According to WC, rhombohedral Fe<sub>3</sub>Pt (space group #166) has a net moment of 2.10 μB/atom. Experiment gives Fe3Pt (Cu3Au type, Pm-3m) a saturation moment per atom of 2.24 μB (0 K, ordered state).

At the GFN1-xTB (tight binding) level, GeSi4C4Sn (space group P3m1) (+0.75% biaxial strain in the (0001) plane) shows a volume of 13.7 Å³/atom.

According to optB88-vdW, a sheet of CdBi2SnS6 (remark: doubtful) has an electron affinity of 5.79 eV.

According to MACE-MPA-0 (machine-learned potential), AlBiSc2O6 (space group R32) has a volume of 12.7 Å³/atom.

At the GGA-PBEsol level, rhombohedral ordered Si<sub>0.5</sub>Ge<sub>0.5</sub> (space group #160) (biaxial ε<sub>∥</sub> = +1%, (11-20) plane) shows a strain normal to the (11-20) plane of -0.456 %.

According to optB86b-vdW, orthorhombic Si<sub>2</sub>CSn (space group #25) has a density of states within about 0.2 eV of the Fermi level of 0.260 states/eV per atom and a mean Fermi velocity of 8.280 10⁵ m/s.

According to PBE+U, tetragonal chromium orthoniobate (space group #109) has an energy of formation of -2.75 eV/atom.

At the GGA-PBE level, trigonal CdHgZnTe<sub>3</sub> (space group #156) (uniaxial strain ∥ [11-20]: +1.6%) shows an energy relative to the unstrained cell of 0.921 meV/atom and a uniaxial stress, positive in tension of 0.600 GPa.

According to MACE-MPA-0 (machine-learned potential), Mg4HfSnO8 (space group P2/m) (remark: without LO-TO splitting) has a top optical phonon of 689 cm-1.

At the GGA-PBE level, trigonal GaB<sub>5</sub>N<sub>5</sub>P (space group #156) shows a density of states within about 0.4 eV of the Fermi level of 0.029 states/eV per atom.

According to GGA-PBE, Zn2SnGeO6 (space group R3) (-1% biaxial strain in the (0001) plane) has an energy relative to the unstrained cell of 2.717 meV/atom and a mean in-plane stress, positive in tension of -3.785 GPa.

According to PBEsol+D3, SiO2 (space group P6222) (remark: doubtful: it includes the strain energy of another functional's geometry) has an energy relative to the C2221 structure of -1.77 meV/atom.

At the HSE03 level, hexagonal thallium thiogallate (space group #187) shows a computed band gap of 0.85 eV. In experiments on TlGaS2 (C2/c), the band gap is 2.45 eV (direct).

At the r²SCAN level, orthorhombic CsPtNiF<sub>5</sub> (space group #74) shows a largest spin moment on one atom of 1.740 μB.

According to r²SCAN, monoclinic WGeSi (space group #8) (uniaxial strain ∥ [001]: -1.6%) has a density of states within about 0.4 eV of the Fermi level of 0.148 states/eV per atom.

At the GGA-PBE level, zinc-blende GaSb (space group F-43m) shows a volume of 30.0 Å³/atom.

At the PBE+D3(BJ) level, trigonal ordered In<sub>0.5</sub>Al<sub>0.5</sub>P<sub>0.5</sub>As<sub>0.5</sub> (space group #156) (remark: doubtful: it includes the strain energy of another functional's geometry) shows an energy of formation of -0.31 eV/atom.

According to GGA-PBEsol, a 2D sheet of ordered InSe<sub>0.5</sub>S<sub>0.5</sub> has a lattice constant a of 3.908 Å, a mean distance to the nearest neighbour of 2.575 Å, a height between the outermost atoms of 5.246 Å, a shortest distance from In to its first shell of neighbours of 2.532 Å and a longest distance from In to its first shell of neighbours of 2.768 Å.

At the LDA level, trigonal TiSi<sub>7</sub>C<sub>8</sub> (space group #156) (biaxial ε<sub>∥</sub> = -1.5%, (0001) plane) shows a hole mass (harmonic mean over directions) of 0.852 m_e, an energy relative to the unstrained cell of 8.905 meV/atom and a mean in-plane stress, positive in tension of -9.039 GPa.

At the optB86b-vdW level, cubic perovskite SrNbO<sub>3</sub> shows a volume of 13.5 Å³/atom. In the lab, SrNbO3 (Pnma) shows a volume of 13.07 Å³/atom (diffraction).

At the GGA-PBEsol level, a 2D sheet of Bi<sub>2</sub>Te<sub>2</sub>Se shows an electron affinity of 4.59 eV.

At the LDA level, Bi2TiAlO6 (space group I4/m) shows a density of 8.809 g/cm³, a mean distance to the nearest neighbour of 2.017 Å, a lattice constant a of 5.327 Å, a lattice constant c of 7.821 Å and a mean distance from the Ti site to its 6 nearest neighbours of 1.968 Å.

According to MACE-MPA-0 (machine-learned potential), rhombohedral magnesium carbonate (space group #167) (cell parameters taken from MgSiO<sub>3</sub>) has a shear modulus (Hill average) of 88.16 GPa, a Young's modulus (Hill average) of 228.0 GPa, a Poisson's ratio (Hill average) of 0.293, a longitudinal speed of sound in a polycrystal of 9.652 km/s, a transverse speed of sound in a polycrystal of 5.219 km/s and an elastic Debye temperature of 844.7 K. Experiment gives unstrained MgCO3 (R-3c) a Debye temperature of 746.8 K (single crystal, 298 K, from elastic constants, Hill average from single-crystal elastic constants, ultrasonic pulse). Experiment gives unstrained MgCO3 (calcite type, R-3c) a shear modulus of 67.93 GPa (298 K, Hill average of single-crystal stiffnesses, ultrasonic pulse) and a Poisson's ratio of 0.251 (298 K, Hill average from measured single-crystal stiffnesses, ultrasonic pulse). Experiment gives unstrained MgCO3 (magnesite, R-3c) a Young's modulus of 169.7 GPa, a longitudinal speed of sound of 8.2 km/s and a transverse speed of sound of 4.75 km/s.

At the MACE-MPA-0 (machine-learned potential) level, ReO3-type tungstic oxide (uniaxial strain ∥ [110]: -1%) shows an energy relative to the unstrained cell of 0.923 meV/atom and a uniaxial stress, positive in tension of -2.035 GPa.

At the PBE+D3(BJ) level, Mo2SSeTe2 (space group P3m1) (+1.5% biaxial strain in the (0001) plane, other dimensions held) shows an energy relative to the unstrained cell of 5.533 meV/atom and a mean in-plane stress, positive in tension of 2.941 GPa.

At the MACE-MPA-0 (machine-learned potential) level, cubic elemental ruthenium (space group #225) shows a bulk modulus of 322 GPa. As measured, Ru (hcp, P63/mmc) has a bulk modulus of 348 GPa (powder, 300 K, diamond-anvil cell x-ray diffraction).

At the GGA-PBEsol level, hexagonal CaCu<sub>5</sub> (space group #191) shows a density of states within about 0.2 eV of the Fermi level of 0.422 states/eV per atom and a melting point of 1260 K. Experiment gives it a melting point of 1223 K.

At the HSE06@PBE level, rhombohedral LaLuAl<sub>2</sub>O<sub>6</sub> (space group #155) (biaxial ε<sub>∥</sub> = -2.4%, (0001) plane) shows a computed band gap of 6.77 eV.

At the GGA-PBEsol level, monoclinic PbCd<sub>2</sub>S<sub>3</sub> (space group #9) (uniaxial strain ∥ [010]: -3.6%) (remark: doubtful) shows a hole mass (harmonic mean over directions) of 1.152 m_e.

According to r²SCAN, NbNiSi (space group F-43m) has an energy of formation of -0.42 eV/atom.

According to LAK, monoclinic Au<sub>3</sub>Ag<sub>2</sub>Sn (space group #12) (cell parameters taken from Au<sub>3</sub>In<sub>2</sub>Sn) has a computed band gap of 0.00 eV.

According to GGA-PBEsol, tetragonal TiV<sub>2</sub>N<sub>3</sub> (space group #139) has a density of states within about 0.2 eV of the Fermi level of 0.707 states/eV per atom, a shear modulus (Hill average) of 168.2 GPa, a Young's modulus (Hill average) of 429.0 GPa, an elastic constant C11 of 578.9 GPa, an elastic constant C12 of 249.6 GPa and an elastic constant C13 of 154.2 GPa.